Calculated properties

Task: estimate the PET-OMAD-S (machine-learned potential) result for Cd8SSe4Te3 in P3m1 ((0001) in-plane biaxial strain of -1%).
Answer: strain energy per atom 1.453 meV/atom and average in-plane normal stress (+ tensile, − compressive) -0.788 GPa

Q: What does DFT (PBE) give for ordered ZnS0.6Se0.4 in R3m (under uniaxial strain of +2% in the [1-100] direction, other dimensions fixed)?
A: The theoretical energy band gap is 1.2 eV.

Q: What does DFT (PBE) give for intermetallic Ni2Al5 in I4/mmm (+2.4% uniaxial deformation along [110])?
A: The DOS near E_F (about ±0.2 eV) is 0.333 states/eV per atom and the uniaxial tensile stress (negative in compression) is 3.483 GPa.

Q: What does PBE+D3(BJ) give for ordered Cd0.5Zn0.5O in Pmc21 (biaxially strained by +2.25% in the (010) plane, cell otherwise fixed)?
A: The strain energy per atom is 10.40 meV/atom and the average in-plane normal stress (+ tensile, − compressive) is 5.015 GPa.

Task: estimate the DFT (PBE) result for Ta3CoAl2C in Fd-3m.
Answer: a 11.61 Å
Experimentally, it has a = 11.56 Å (eta (filled Ti2Ni type)).

Q: What does DFT (PBEsol) give for antifluorite potassium hexabromorhenate ((001) in-plane biaxial strain of -1.2%) (remark: not the ground state)?
A: The magnetic moment is 0.3 μB per atom.

Q: What does PET-OMat-S (machine-learned potential) give for SrSi2 in P4132?
A: The E_f is -0.3 eV atom⁻¹.
In the lab, SrSi2 (I41/amd) shows a formation enthalpy of -120.9 kJ/mol (298 K, Knudsen effusion mass spectrometry and weight loss).

Task: estimate the PET-MAD-S 1.6+D3(BJ) (machine-learned potential) result for AlBN2 in P-4m2 (remark: without LO-TO splitting).
Answer: highest optical phonon frequency at Γ 969 cm^-1

Q: What does revPBE give for GeHfO4 in Cmmm?
A: The bulk elastic modulus is 190 GPa.
In the lab, GeHfO4 (I41/a) shows a bulk modulus of 242 GPa (high-pressure angle-dispersive powder X-ray diffraction).

Q: What does MACE-MPA-0 (machine-learned potential) give for alpha-Sn in Fd-3m?
A: The volume is 36 Å3/atom.
In experiments on it, the volume is 34.19 Å³/atom (diffraction).

Q: What does DFT (PBEsol) give for Ba3SeTe2 in P-6m2 (at the lattice parameters of Pb3SeTe2)?
A: The ⟨d_NN⟩ is 3.158 Å and the average distance from the Ba site to its first coordination shell is 3.218 Å.

Q: What does EAM (force field) give for intermetallic Mo6PtAl in P-4m2 (remark: without LO-TO splitting)?
A: The highest optical phonon frequency at Γ is 333 cm^-1.

Q: What does PET-MAD-S 1.6 (machine-learned potential) give for Li2GaAlTe4 (lithium gallium aluminum telluride) in I-4?
A: The C44 is 20.30 GPa.

Task: estimate the DFT (PBEsol) result for Ga2Al4PAs5 in P3m1.
Answer: volume 22 Å3/atom

Task: estimate the DFT (PBE) result for wurtzite indium nitride in P63mc.
Answer: volume 16 Å3/atom
In experiments on it, the volume is 15.39 Å³/atom (diffraction).

Q: What does DFT (PBE) give for a two-dimensional (2D) nanosheet of NbW2S5Se (uniaxial strain of -3% parallel to the shortest primitive vector) (remark: doubtful)?
A: The vacuum work function is 5.7 eV.

Q: What does HSE06 hybrid DFT give for a two-dimensional (2D) nanosheet of ScSbSeTe2 (remark: doubtful)?
A: The E_vac − E_VBM is 6.2 eV.

Task: estimate the DFT (PBEsol) result for HfSn3O8 (hafnium tin oxide) in I-42m.
Answer: lowest q = 0 optical phonon frequency ν_opt (minus sign if imaginary) -117.0 cm^-1, orientationally averaged electronic relative permittivity ε_r,∞ 5.250 and n_∞ (orientational average) 2.291

Q: What does MEAM (force field) give for intermetallic MnNi2 in I4/mmm (remark: not the ground state; without LO-TO splitting)?
A: The highest optical phonon frequency at Γ is 265 cm^-1.

Q: What does DFT (PBE) give for ordered Sn0.5Ge0.5S in R3m?
A: The bulk elastic modulus is 36 GPa.

Task: estimate the r2SCAN meta-GGA result for ScB3N4 in Pmm2.
Answer: DOS near E_F (about ±0.2 eV) 0.092 states/eV per atom

Task: estimate the DFT-LDA result for ordered Ge0.2Si0.8 in C2/m (+1% uniaxial deformation along [010]).
Answer: orientationally averaged effective hole mass (harmonic average) 0.191 m0

Q: What does SevenNet-l3i5 (machine-learned potential) give for rutile tin dioxide in P42/mnm (remark: without LO-TO splitting)?
A: The highest optical phonon frequency at Γ is 724 cm^-1.
As measured, SnO2 (P42/mnm) has a highest zone-centre phonon of 773 cm⁻¹ (rutile (cassiterite), Raman).

Q: What does PET-OMat-S (machine-learned potential) give for Sm2AuAgSb4 (samarium gold silver antimonide) in P-4m2 (remark: not the ground state)?
A: The polycrystalline shear modulus in the Voigt-Reuss-Hill approximation is 30.30 GPa, the E_Hill is 78.89 GPa, the C11 is 110.8 GPa, the C12 is 55.34 GPa, the C13 is 49.87 GPa and the C33 is 77.32 GPa.